{"compound": "zinc blende carborundum", "system": "under 12 GPa pressure", "method": "non-SCC DFTB (tight binding)", "atomic volume [Å^3/atom]": 10.0, "measured": "SiC (F-43m) at ambient pressure: volume = 10.35 Å³/atom (diffraction)"}
{"compound": "Sc2Hf2O5Se2", "space_group": "I4/mmm", "system": "at 4 GPa", "method": "PET-OMAD-S (machine-learned potential)", "atomic volume [Å^3/atom]": 15.3}
{"compound": "In4GaAs2Sb3", "space_group": "Cm", "system": "ε_biax = +0.75% in the (100) plane", "method": "PET-OMAD-S (machine-learned potential)", "atomic volume [Å^3/atom]": 31.0}
{"compound": "cobalt monosilicide", "space_group": "Fm-3m", "method": "revPBE", "atomic volume [Å^3/atom]": 13.0}
{"compound": "CaF2-type cobalt disilicide", "system": "ε_biax = -1.5% in the (110) plane", "method": "DFT-PBEsol", "atomic volume [Å^3/atom]": 12.3, "measured": "unstrained CoSi2 (Fm-3m): volume = 12.87 Å³/atom (diffraction)"}
{"compound": "InAl2N3", "space_group": "I-4m2", "method": "PET-MAD-S 1.6 (machine-learned potential)", "atomic volume [Å^3/atom]": 12.0}
{"compound": "Pb3ZrO5", "space_group": "I4/mcm", "method": "SevenNet-l3i5 (machine-learned potential)", "atomic volume [Å^3/atom]": 17.1}
{"compound": "LiAgH2", "space_group": "Pmn21", "method": "PET-MAD-S 1.6+D3(BJ) (machine-learned potential)", "atomic volume [Å^3/atom]": 10.4}
{"compound": "Ga8P5As3", "space_group": "Pm", "system": "ε_biax = +0.5% in the (100) plane", "method": "PET-OMat-S (machine-learned potential)", "atomic volume [Å^3/atom]": 22.1}
{"compound": "In2SeS", "space_group": "Pmn2_1", "system": "under 2 GPa pressure", "method": "DFT-PBE", "atomic volume [Å^3/atom]": 24.7}
{"compound": "Co2ZrSi2", "space_group": "I4/mmm", "method": "DFT-PBE", "atomic volume [Å^3/atom]": 13.5}
{"compound": "nickel monoantimonide", "space_group": "P6_3/mmc", "system": "starting prototype: wurtzite", "method": "DFT-r2SCAN", "atomic volume [Å^3/atom]": 20.8}
{"compound": "Sr3Fe2O5", "space_group": "Immm", "system": "ε_biax = -1% in the (001) plane", "method": "DFT-PBEsol", "atomic volume [Å^3/atom]": 13.2}
{"compound": "tetragonal perovskite barium metatitanate", "system": "ε_biax = -0.75% in the (100) plane", "method": "rigid-ion Morse (force field)", "remark": "doubtful", "atomic volume [Å^3/atom]": 12.7, "measured": "unstrained BaTiO3 (P4mm): volume = 12.86 Å³/atom (diffraction)"}
{"compound": "ZrTiNb2N4", "space_group": "R3m", "system": "ε_biax = -1% in the (0001) plane", "method": "DFT-r2SCAN", "atomic volume [Å^3/atom]": 10.6}
{"compound": "TiWSn4", "space_group": "Fdd2", "system": "ε_biax = +1.5% in the (001) plane", "method": "PET-MAD-S 1.6 (machine-learned potential)", "atomic volume [Å^3/atom]": 21.6}
{"compound": "W2Ta2GeSi7", "space_group": "Pm", "method": "DFT-PBE", "atomic volume [Å^3/atom]": 14.4}
{"compound": "TiVO3", "space_group": "R3c", "system": "ε_biax = +1% in the (10-10) plane", "method": "DFT-r2SCAN", "atomic volume [Å^3/atom]": 10.4}
{"compound": "Ta2W2TiC5", "space_group": "I4/mmm", "method": "DFT-r2SCAN", "atomic volume [Å^3/atom]": 10.6}
{"compound": "Ga5InN6", "space_group": "Cm", "method": "GFN1-xTB (tight binding)", "atomic volume [Å^3/atom]": 13.6}
{"compound": "NbMoS4", "space_group": "P-3m1", "system": "+1.6% biaxial strain in the (0001) plane", "method": "PBE+D3(BJ)", "atomic volume [Å^3/atom]": 18.4}
{"compound": "Na4AuBiS4", "space_group": "C2/m", "system": "-2.4% uniaxial strain along [010]", "method": "DFT-PBEsol", "atomic volume [Å^3/atom]": 23.8}
{"compound": "HfZrSe4", "space_group": "C2/m", "system": "+1.5% biaxial strain in the (100) plane", "method": "r2SCAN+rVV10", "atomic volume [Å^3/atom]": 26.0}
{"compound": "InGaAl2O6", "space_group": "R3", "method": "SevenNet-0 (machine-learned potential)", "atomic volume [Å^3/atom]": 10.1}